Calculated properties

- Cd4ZnS5 (R3m), (11-20) surface, 6.1 Å film: HSE06 ionization potential 6.50 eV
- Nb2Sn3S6Se4 (Cm), free-standing 2D crystal, 1 layer: r2SCAN+D3(BJ) ionization potential 5.68 eV
- BaCuSeF (P4/nmm), (100) surface, 6.2 Å film: HISS+SOC ionization potential 4.12 eV [experiment: BaCuSeF (P4/nmm): ionisation energy 5.17 eV (film, XPS/UPS)]
- RhNbO4 (I41md), (110) surface, 11.9 Å film: GGA-PBEsol ionization potential 6.40 eV